According to PBEsol+DMFT, orthorhombic VGe2 (Fddd) has a computed band gap Eg of 0.0 eV.

According to HSE12s, orthorhombic PdGe2 (Pnnm) has a computed band gap Eg of 0.0 eV.

Measurements on Cd0.2Zn0.8Se (alloy, zincblende, F-43m) find a band gap of 2.37 eV (film, 300 K, spectroscopic ellipsometry). At the TASK level, tetragonal ordered Cd0.2Zn0.8Se (I-4m2) (on the lattice of MgZn4Se5) shows a computed band gap Eg of 2.6 eV.

According to HSE, trigonal ordered In0.25Ga0.75P0.5Sb0.5 (P3m1) (on the lattice of InAl3P2Sb2) has a computed band gap Eg of 0.0 eV.

According to OFR2, monoclinic Ti7MnGe4 (C2/m) (+0.8% biaxial strain in the (001) plane) has a computed band gap Eg of 0.0 eV.

According to BEEF-vdW, trigonal ordered Mg0.25Hg0.25Zn0.5Se (P3m1) has a computed band gap Eg of 0.3 eV.

When CaGaSi (phase not stated) is measured, the band gap is 0 eV (a metal, no gap). At the HSE level, orthorhombic CaGaSi (Pmmm) shows a computed band gap Eg of 0.0 eV.

At the HSE12s level, hexagonal MoRuGe (P-6m2) shows a computed band gap Eg of 0.0 eV.

According to HSE, orthorhombic Na3SbS2Se2 (Fmm2) has a computed band gap Eg of 2.6 eV.

According to HSE, monoclinic Mg2Cd3ZnO6 (C2) has a computed band gap Eg of 2.5 eV.

At the HSE level, monoclinic ordered K0.4Li0.6I (C2/m) shows a computed band gap Eg of 4.9 eV.

At the r²SCAN+D3(BJ)-ATM level, CdHgZn2Te4 (R3m) shows a computed band gap Eg of 0.7 eV.

According to DSH, trigonal CaMg2Bi2 (P-3m1) (at 1 GPa) has a computed band gap Eg of 1.1 eV.

At the r²SCAN+rVV10 level, rhombohedral Te2Se (R3m) (+1.2% biaxial strain in the (0001) plane) shows a computed band gap Eg of 0.5 eV.

In the lab, unstrained MoC (NaCl type, Fm-3m) shows a band gap of 0 eV (a metal, no gap). At the HISS level, MoC (Cmcm) (on the lattice of MoB) shows a computed band gap Eg of 0.0 eV.

At the HSE level, triclinic Na2LiInBr4Cl2 (P1) shows a computed band gap Eg of 4.2 eV.

According to r²SCAN+D3(BJ), monoclinic ordered HgTeSe1.5S0.5 (Cm) (-1.5% biaxial strain in the (001) plane) has a computed band gap Eg of 0.6 eV.

According to GGA-PBEsol, tetragonal ordered Ag2AuTa0.5Nb0.5S4 (P-4m2) (-3% biaxial strain in the (001) plane) has a computed band gap Eg of 1.2 eV.

According to GGA-PBEsol, tetragonal BeCu2SnTe4 (I-42m) has a computed band gap Eg of 0.0 eV.

At the HSE level, TlAlO2 (P63/mmc) shows a computed band gap Eg of 0.0 eV.

According to HSE, monoclinic AuZnGaSe3 (Cm) has a computed band gap Eg of 0.4 eV.

At the GGA-PBEsol level, cubic TiAuZnAl (F-43m) shows a computed band gap Eg of 0.0 eV.

According to HSE, orthorhombic NaSnBr3 (Cmc21) has a computed band gap Eg of 3.0 eV.

According to HSE12, orthorhombic ZrCu2Ni2Ga (Imm2) (+0.5% biaxial strain in the (001) plane) has a computed band gap Eg of 0.0 eV.